First-principles data

rock salt NiO was studied in TPSS (remark: not the ground state), where its calculated Eg equals 0.00 eV. Experimentally, it has a band gap of 3.7 eV (rock salt).

Within SevenNet-0 (machine-learned potential), Li2TaNbO6 (space group R-3, no. 148) (-2.4% uniaxial deformation along [0001]) is found to have an energy relative to the unstrained structure of 3.494 meV atom⁻¹ and a stress along the uniaxial loading direction (positive for tension) of -4.176 GPa.

Within DFT (PBE), LiVAsO5 (space group Pnma, no. 62) (+1.5% uniaxial deformation along [100]) is found to have a net magnetic moment μ of 0.12 μ_B/atom.

Within SevenNet-0 (machine-learned potential), CuFeSe2 (space group P-42m, no. 111) (ε_biax = +3% in the (001) plane) is found to have an energy relative to the unstrained structure of 3.852 meV atom⁻¹ and a mean in-plane normal stress in the tension-positive convention of 0.987 GPa.

thiospinel Sc2MnS4 (+0.8% uniaxial deformation along [001]) was studied in DFT (PBE), where its cell volume per atom equals 21.3 Å³ per atom. Experiment gives unstrained Sc2MnS4 (Fd-3m) a volume of 21.30 Å³/atom (diffraction).

Na2LiS3 (space group Amm2, no. 38) was studied in PET-MAD-S 1.6 (machine-learned potential), where its E_form equals -1.01 eV/atom.

Bi5SbSe2Te7 (space group P3m1, no. 156) was studied in r2SCAN+D3(BJ), where its a-axis lattice constant equals 4.317 angstrom, its unit-cell parameter c equals 30.82 angstrom, its volumetric mass density equals 7.403 g/cc, its avg. NN distance rNN equals 3.043 angstrom, its shortest Se–neighbor distance in the first coordination shell equals 2.892 angstrom and its maximum distance from Se to its first-shell neighbors equals 3.106 angstrom.

Within DFT (PBE), PbHgS2 (space group R-3m, no. 166) (remark: doubtful) is found to have a calculated Eg of 0.19 eV.

TiMo3 (space group Cmmm, no. 65) was studied in SevenNet-l3i5 (machine-learned potential), where its lowest q = 0 optical phonon frequency ν_opt (minus sign if imaginary) equals 84.26 1/cm.

Within DFT (PBE), Hg2ZnS2Se (space group P3m1, no. 156) (-2% uniaxial deformation along [1-100]) is found to have a calculated Eg of 0.00 eV.

WMo3S4Te4 (space group P3m1, no. 156) (-2.25% uniaxial deformation along [11-20]) was studied in rev-vdW-DF2, where its energy relative to the unstrained structure equals 6.161 meV atom⁻¹ and its stress along the uniaxial loading direction (positive for tension) equals -4.046 GPa.

Within r2SCAN meta-GGA, Na2TaNbO6 (space group R3, no. 146) (ε_biax = -3% in the (0001) plane) is found to have an energy relative to the unstrained structure of 18.41 meV atom⁻¹ and a mean in-plane normal stress in the tension-positive convention of -8.615 GPa.

La2TiO5 (space group Pnma) (+0.8% uniaxial strain along [100]) was studied in r2SCAN meta-GGA, where its maximum distance from Ti to its first-shell neighbors equals 2.024 angstrom and its average strain perpendicular to the loading direction equals -0.265 %.

KAgTe (space group P4/nmm, no. 129) (+1% uniaxial deformation along [100]) was studied in DFT (PBEsol), where its cell volume per atom equals 29.4 Å³ per atom.

Within DFT (PBE), BaSrRuO4 (space group I4mm, no. 107) is found to have a calculated Eg of 0.00 eV.

A sheet of Ge2WCrTe6 (ε_biax = +2.4% in plane) was studied in DFT (PBEsol) (remark: doubtful), where its net magnetic moment μ equals 0.52 μ_B/atom.

TiNbCN (space group P4/mmm, no. 123) was studied in MACE-MPA-0 (machine-learned potential), where its C44 equals 139.1 GPa.

Within vdW-DF, SiGe (space group Pmm2, no. 25) (ε_biax = +1.6% in the (001) plane) is found to have an energy relative to the unstrained structure of 4.682 meV atom⁻¹ and a mean in-plane normal stress in the tension-positive convention of 1.928 GPa.

A sheet of Sb2S3 (ε = +4.8% along the shortest lattice translation, zero transverse strain) was studied in HSE06@PBE, where its calculated Eg equals 0.83 eV.

MoTaS2Se2 (space group P-6m2, no. 187) was studied in DFT (PBE), where its DOS within ~0.2 eV of EF equals 0.447 states/eV per atom.

ScIn2AlN4 (space group C2, no. 5) was studied in r2SCAN+D3(BJ)-ATM, where its cell volume per atom equals 11.2 Å³ per atom.

BaNiF4 (space group Cmc21) (-0.75% uniaxial strain along [100]) was studied in vdW-DF, where its maximum local spin moment equals 1.706 μ_B. In the lab, unstrained BaNiF4 (orthorhombic, Cmc21) shows an ordered moment of 1.96 μB (for Ni, 4.2 K).

W2CoAl5 (space group P4/mmm, no. 123) was studied in revPBE, where its net magnetic moment μ equals 0.21 μ_B/atom.

Within SevenNet-l3i5 (machine-learned potential), LaGe2TaO8 (space group I-4m2) is found to have a lowest q = 0 optical phonon frequency ν_opt (minus sign if imaginary) of 73.07 1/cm.

BaCaTi2O6 (space group P4/mmm) was studied in DFT (PBE) (remark: doubtful), where its reciprocal of the direction-averaged inverse hole effective mass equals 1.242 m_0.

Within AM05, delta-WN (uniaxial strain ∥ [1-100]: +1.6%, transverse dimensions constant) is found to have a DOS within ~0.2 eV of EF of 0.523 states/eV per atom and an average band velocity magnitude at EF of 6.933 10⁵ m/s.

A sheet of GaN was studied in HSE06@PBE, where its electron affinity χ equals 2.79 eV.

Within HSE06@PBE, SnSiO4 (space group Pmma) is found to have a calculated direct gap Eg,dir of 4.244 eV.

Li4CoZnIn2 (space group R3m, no. 160) (ε_biax = +1.6% in the (10-10) plane) was studied in WC, where its DOS within ~0.2 eV of EF equals 0.471 states/eV per atom, its energy relative to the unstrained structure equals 2.977 meV atom⁻¹ and its mean in-plane normal stress in the tension-positive convention equals 1.781 GPa.

Ba3P4 (space group Fdd2, no. 43) was studied in DFT (PBEsol), where its reciprocal of the direction-averaged inverse hole effective mass equals 0.974 m_0.

WMo3N4 (space group P-3m1, no. 164) (ε_biax = -1% in the (0001) plane) was studied in TPSS, where its DOS within ~0.2 eV of EF equals 0.361 states/eV per atom.

Within DFT (PBE), YGaTl (space group P-62m, no. 189) is found to have a cell volume per atom of 24.3 Å³ per atom.